1. MoWS6 (No. 123): PBE calculated density 3.819 g/cc, average nearest-neighbor distance ⟨dNN⟩ 2.337 Å, length of lattice vector a 6.623 Å, lattice parameter c 4.680 Å, average distance from the S site to its 2 nearest neighbors 2.341 Å
2. SnZnO2 (P4mm): PBE0@PBE theoretical electronic band gap 2.88 eV
3. TiN (titanium nitride), uniaxial strain ∥ [111]: +0.5%: PBEsol volume 9.4 Å³/atom [expt.: unstrained TiN (Fm-3m): volume 9.49 Å³/atom (diffraction)]
4. wurtzite CdTe (P63mc): MACE-MPA-0 (machine-learned potential) ΔEf -0.49 eV/atom [expt.: CdTe (zincblende, F-43m): formation enthalpy -22.1 kcal/mol]
5. GaInP2 (No. 156): GFN1-xTB (tight binding) volume 24.1 Å³/atom
6. B2 AgMg (No. 221): PBEsol incompressibility 73 GPa [expt.: bulk modulus 64.8 GPa (beta', single crystal, 350 K, from single-crystal elastic constants)]
7. Mo3WS8 (No. 44), uniaxial strain ∥ [001]: -1%: r2SCAN+D3(BJ) longest Mo–X distance (X = first-shell neighbor) 2.402 Å, average lateral strain 0.186 %
8. Au2K3Rb3O2 (No. 115): SevenNet-0 (machine-learned potential) volume 32.9 Å³/atom
9. Sn2SSe (No. 31), -2% isotropic strain within the (010) plane: rev-vdW-DF2 length of lattice vector a 4.028 Å, lattice parameter b 11.64 Å, lattice parameter c 4.327 Å, calculated density 5.703 g/cc, average nearest-neighbor distance ⟨dNN⟩ 2.719 Å, shortest Sn–X distance (X in the first shell) 2.641 Å
10. MoB2 (molybdenum diboride) (No. 194), +3% isotropic strain within the (11-20) plane: PET-OMat-S (machine-learned potential) volume 9.9 Å³/atom [expt.: unstrained MoB2 (P6/mmm): volume 8.27 Å³/atom (diffraction)]
11. ZrHfN2O (No. 8): mBJ (remark: doubtful) average electron effective mass 2.29 m0
12. α-cristobalite-like carbon dioxide: LDA average electron effective mass 0.85 m0
13. Cd5Se4Te (No. 44): optB88-vdW volume 31.3 Å³/atom
14. SnAlCr4C2 (No. 187), -2.4% isotropic strain within the (0001) plane: PBEsol lattice strain perpendicular to the (0001) planes 1.662 %
15. HfZr2CN2 (No. 139): SCAN electronic density of states near the Fermi level (within about 0.2 eV) 0.249 states/eV per atom
16. BiZr3 (No. 194): LDA electronic density of states near the Fermi level (within about 0.2 eV) 1.238 states/eV per atom
17. Cu (Fm-3m): vdW-DF-cx volume 11.5 Å³/atom [expt.: volume 11.81 Å³/atom (diffraction)]
18. Co6NbW (No. 187): PET-OMat-S (machine-learned potential) incompressibility 238 GPa
19. GeBi3SbTe7 (No. 156): HSE06@PBE theoretical minimum direct band gap 0.795 eV
20. SnGeSi14 (No. 111): PBEsol length of lattice vector a 5.512 Å, lattice parameter c 11.02 Å, calculated density 2.900 g/cc, average nearest-neighbor distance ⟨dNN⟩ 2.373 Å
21. W2SeTe3 (No. 156), at 6 gigapascals: PBE+D3(BJ) volume change -8.308 %
22. CaHgF3 (R3c): PBE+D3(BJ) electronic density of states near the Fermi level (within about 0.2 eV) 0.424 states/eV per atom
23. SnHfSe2S2, ultrathin sheet, uniaxial strain εyy = -0.8%, y in-plane and ⊥ shortest lattice vector: PBE length of lattice vector a 3.725 Å, lattice parameter b 6.556 Å, average nearest-neighbor distance ⟨dNN⟩ 2.587 Å, separation of the outermost nuclei along the surface normal 3.100 Å, shortest Hf–X distance (X in the first shell) 2.503 Å, longest Hf–X distance (X = first-shell neighbor) 2.768 Å
24. SnTeO5 (No. 38): PBEsol calculated density 5.468 g/cc, average nearest-neighbor distance ⟨dNN⟩ 1.912 Å, length of lattice vector a 3.830 Å, lattice parameter b 3.924 Å, lattice parameter c 13.19 Å, average distance from the Te site to its 6 nearest neighbors 1.940 Å
25. Zn3MgO4 (No. 156), (10-10) biaxial strain, ε∥ = -2.25%, ε⊥ = 0: PBE theoretical electronic band gap 1.15 eV [expt.: Zn3MgO4 (alloy, P63mc): band gap 3.83 eV (film, optical absorption)]
26. Si3Ge2Sn (No. 44), +0.5% isotropic strain within the (001) plane: PBE energy relative to the unstrained structure 0.425 meV per atom, average in-plane normal stress (+ tensile, − compressive) 0.616 GPa
27. WVC2 (No. 187): PET-MAD-S 1.6 (machine-learned potential) softest optical mode frequency at q = 0 (negative if unstable) 221.3 cm⁻¹
28. WO3 (Cmcm), +4.5% shear strain between [001] and [100]: LDA average electron effective mass 0.36 m0 [expt.: unstrained WO3 (P21/c): electron mass 0.9 m_e (298 K, approximate value)]
29. Nb2HfCN2 (No. 44), uniaxial strain ∥ [010]: -1.2%: PBEsol length of lattice vector a 3.139 Å, lattice parameter b 4.349 Å, lattice parameter c 9.612 Å, calculated density 10.23 g/cc, average nearest-neighbor distance ⟨dNN⟩ 2.177 Å, shortest C–X distance (X in the first shell) 2.177 Å
30. GeSc2Se2Te2 (No. 119), -1.2% isotropic strain within the (001) plane: WC energy relative to the unstrained structure 4.087 meV per atom, average in-plane normal stress (+ tensile, − compressive) -2.036 GPa
31. MoNbN2 (No. 164): PET-OMAD-S (machine-learned potential) incompressibility 329 GPa
32. Sr2ZrSnO6 (I4/m), +2.25% biaxial strain in the (001) plane: r2SCAN volume 14.1 Å³/atom